DFT results

Q: What does DFT (r2SCAN) give for LaBiPb2 (space group #123)?
A: The volume is 30.9 Å³/atom.

Q: What does DFT (r2SCAN) give for SnSeS (space group #74)?
A: The volume is 25.5 Å³/atom.

Q: What does SevenNet-0+D3(BJ) (machine-learned potential) give for Y3In3Al2N8 (space group #8)?
A: The volume is 12.3 Å³/atom.

Task: estimate the SevenNet-l3i5+D3(BJ) (machine-learned potential) result for InGaS2 (space group #160).
Answer: volume 24.0 Å³/atom

Q: What does DFT-PBE give for Ir2PtNiSi4 (space group #6)?
A: The volume is 14.2 Å³/atom.

Task: estimate the r²SCAN+SOC result for LaCe7 (space group #225).
Answer: volume 26.4 Å³/atom

Task: estimate the PET-OMat-S (machine-learned potential) result for hexagonal Pd2Ge (space group P-62m).
Answer: volume 15.4 Å³/atom

Task: estimate the PET-OMat-S+D3(BJ) (machine-learned potential) result for Hf3S5Se (space group #8).
Answer: volume 22.1 Å³/atom

Experimentally, SiO2 (P43212) has a volume of 14.27 Å³/atom (296 K, diffraction).
Q: What does Tersoff (force field) give for alpha-cristobalite SiO2 (space group #96)?
A: The volume is 15.3 Å³/atom.

Q: What does MACE-MPA-0 (machine-learned potential) give for Hf2ZrC3 (space group #164)?
A: The volume is 12.8 Å³/atom.

Task: estimate the rigid-ion Morse (force field) result for MgZnO2 (space group #65).
Answer: volume 12.4 Å³/atom

Q: What does DFT (r2SCAN) give for SnSi7Ge3C5 (space group #8)?
A: The volume is 14.5 Å³/atom.

Task: estimate the MEAM (force field) result for L10 NiPt (space group #123).
Answer: volume 13.0 Å³/atom

Q: What does DFT-PBE give for Pd2Pt4Ge3 (space group Amm2)?
A: The volume is 15.8 Å³/atom.

As measured, ZrO2 (P21/c) has a volume of 11.73 Å³/atom (298 K, diffraction).
Q: What does rigid-ion Morse (force field) give for monoclinic ZrO2 (space group P21/c)?
A: The volume is 11.8 Å³/atom.

Task: estimate the DFT (LDA) result for AsVO4 (space group Cmcm).
Answer: volume 11.0 Å³/atom

Task: estimate the DFT (r2SCAN) result for HfZrTi2Ge4Si4 (space group #21).
Answer: volume 16.0 Å³/atom

Q: What does DFT (LDA) give for SnSi2Ge (space group Cm)?
A: The volume is 23.2 Å³/atom.

Experiment gives GaS (P63/mmc) a volume of 21.57 Å³/atom (diffraction).
Q: What does PET-MAD-S 1.6+D3(BJ) (machine-learned potential) give for beta-GaS (space group P63/mmc)?
A: The volume is 21.4 Å³/atom.

Q: What does PET-OMAD-S (machine-learned potential) give for Cu2TlSe2 (space group #139)?
A: The volume is 20.1 Å³/atom.

Q: What does PET-OMAD-S (machine-learned potential) give for BAl3N4 (space group #6)?
A: The volume is 9.3 Å³/atom.

Q: What does DFT-PBEsol give for InBN2 (space group #156)?
A: The volume is 10.4 Å³/atom.

Task: estimate the PBE+D3(BJ) result for CuSn4 (space group #68).
Answer: volume 24.0 Å³/atom

Task: estimate the GFN1-xTB (tight binding) result for Al4Ga2NP2As3 (space group #8).
Answer: volume 20.3 Å³/atom

Task: estimate the rigid-ion Morse (force field) result for Al2SnO5 (space group Cmcm).
Answer: volume 10.8 Å³/atom

Q: What does revPBE give for Ta3Mo2C5 (space group #71)?
A: The volume is 11.0 Å³/atom.

Q: What does PBE+D3(BJ) give for HfTe2 (space group #164)?
A: The volume is 28.7 Å³/atom.

Q: What does PET-OMat-S (machine-learned potential) give for FeCo2Pt3 (space group #12)?
A: The volume is 13.7 Å³/atom.

Q: What does SevenNet-l3i5+D3(BJ) (machine-learned potential) give for InAlAsSb (space group #160)?
A: The volume is 28.9 Å³/atom.

Q: What does DFT-PBEsol give for PtCuAl4 (space group #97)?
A: The volume is 15.3 Å³/atom.

Q: What does PET-MAD-S 1.6 (machine-learned potential) give for W2CrMoO12 (space group #25)?
A: The volume is 13.9 Å³/atom.

Q: What does PBE+D3(BJ) give for NbWS4 (space group #8)?
A: The volume is 17.8 Å³/atom.